Computed values

[r2SCAN] Pt4BeZn3 intermetallic [No. 123]: cell volume per atom = 13.4 Å³/atom
[r²SCAN+rVV10] LiAcBi intermetallic [No. 129]: cell volume per atom = 29.6 Å³/atom
[r2SCAN] TbZn2Ga2 intermetallic [No. 139]: cell volume per atom = 17.9 Å³/atom
[r²SCAN+rVV10] DySbTe2Se [No. 166]: cell volume per atom = 31.6 Å³/atom
[r²SCAN+rVV10] α-BeSO4: cell volume per atom = 11.2 Å³/atom [measured: volume = 11.59 Å³/atom (diffraction)]
[HSE06] gallium aluminum nitride Ga2AlN3 [No. 36]: cell volume per atom = 11.0 Å³/atom
[HSE06] BaZn(BO3)F [P-6]: cell volume per atom = 13.7 Å³/atom [measured: volume = 13.59 Å³/atom (diffraction)]
[HSE06+D3] TlTaSe3 [Pnma]: cell volume per atom = 24.3 Å³/atom
[r²SCAN+rVV10] silver indium fluoride Ag3InF7 [No. 8]: cell volume per atom = 14.0 Å³/atom
[optB86b-vdW] chalcopyrite MgGeAs2: cell volume per atom = 25.0 Å³/atom
[r²SCAN+rVV10] Ti7Sn4 intermetallic [No. 166]: cell volume per atom = 19.0 Å³/atom
[r2SCAN] Ti3NbAl2 intermetallic [No. 164]: cell volume per atom = 16.6 Å³/atom